formula	space group	case	method	remark	result	experimental value
In2Ga2STe5	Cm	neutral v_Te (next to 2 In), 30-atom supercell, referenced to the pure elements	GGA-PBEsol	-	E_f 0.68 eV	-
ZrAuAl2	P4/mmm	neutral v_Al, 32-atom simulation cell	r²SCAN	-	density of states within about 0.4 eV of the Fermi energy 0.418 states/eV per atom	-
MgNbRuAl	F-43m	-	HSE	-	calculated largest eigenvalue gap in the neighborhood of the Fermi level 0.848 eV; calculated HOMO-LUMO gap 0.848 eV	-
Pb2SSe	Pmn2_1	(1 0 0)-oriented surface, t_film = 8.6 Å	GGA-PBEsol	-	CBM depth below vacuum 3.56 eV	-
Mn2NiAl3	P4/mmm	(1 1 0)-oriented surface, t_film = 5.9 Å	r²SCAN	-	net magnetization 1.18 Bohr magnetons per atom	-
YB2C2	P4/mbm	neutral B_i, 40-atom supercell, referenced to the pure elements	r²SCAN	-	E_f 2.47 eV	-
HfPt4In	P2_1/m	Ir_Pt (next to 3 Hf, 1 In and 8 Pt), on 1 of 16 sublattice sites	optPBE-vdW	-	density of states within about 0.4 eV of the Fermi energy 0.448 states/eV per atom	-
TiMo7N8	P-6m2	-	PET-OMat-S (machine-learned potential)	-	elastic stiffness c44 212.5 GPa; Hill-averaged Poisson ratio 0.250	-
Zr7SnNb2C4N6	Cm	middle impurity pair	HSE	-	density of states within about 0.4 eV of the Fermi energy 0.211 states/eV per atom	-
Fe5Ir	Cmmm	(0 1 0)-oriented surface, t_film = 13.0 Å	HSE	-	work function 3.18 eV	-
Y5SiSe5	C2/m	(1 0 0)-oriented surface, t_film = 6.1 Å	r²SCAN	-	E_surf 1.31 J m-2	-
CrPd14Ga	P4/mmm	neutral v_Pd (site 2 of 5), 32-atom supercell, referenced to the pure elements	r2SCAN+rVV10	-	E_f 1.46 eV	-
Y3CuGa2Al3	P31m	neutral Y-on-Al antisite, 27-atom cell, from the pure elements	r²SCAN	-	E_f 1.69 eV	-
NbCoGe	Pnma	(0 1 0)-oriented surface, t_film = 7.4 Å	vdW-DF2	-	density of states within about 0.2 eV of the Fermi energy 1.050 states/eV per atom	-
Cd4ZnTe5	I-4	(1 0 0)-oriented surface, t_film = 5.1 Å	HSE	-	calculated smallest valence-to-conduction band gap at the same k-point 2.466 eV	bulk Cd4ZnTe5 (alloy, F-43m): band gap 1.57 eV (300 K, optical transmission cut-on)
ScNi2Ge2	I4/mmm	-	vdW-DF-C09	-	density of states within about 0.2 eV of the Fermi energy 0.755 states/eV per atom	-
Ca2Pt3Cu	R-3m	neutral Pt_Ca, 24-atom simulation cell	GGA-PBEsol	-	density of states within about 0.4 eV of the Fermi energy 0.466 states/eV per atom	-
Ge5Si	P2_1/m	-	DFT-LDA	doubtful: it includes the strain energy of another functional's geometry	formation energy 0.01 eV atom⁻¹	-
Rb2Na2Mg3CdBi4	Fmm2	-	DFT-LDA	doubtful: it includes the strain energy of another functional's geometry	E_mix (ref. RbNaMg2Bi2 and RbNaCd2Bi2, both P4mm) -4.693 meV atom⁻¹	-
Y2RuFeSi2	P-4m2	Ge_Si, on 1 of 8 sublattice sites	TM	-	density of states within about 0.4 eV of the Fermi energy 0.763 states/eV per atom	-
CaHfO3	R-3	(0001)-oriented surface, t_film = 10.1 Å	r2SCAN+D3(BJ)	-	CBM depth below vacuum 0.41 eV	-
CuPdBiSe3	P2_12_12_1	(0 1 0)-oriented surface, t_film = 7.9 Å	r²SCAN	-	nearest-neighbor distance averaged over all atoms 2.435 Å; extent of the slab's atomic coordinates along the surface normal 6.564 Å; shortest interatomic distance 2.324 Å	-
ZrSiP2	Pm	-	HSE	-	compression modulus 126 GPa	-
Au5Ag4Ge	P4/mmm	(1 1 0)-oriented surface, t_film = 8.2 Å	r2SCAN+rVV10	-	density of states within about 0.2 eV of the Fermi energy 0.325 states/eV per atom	-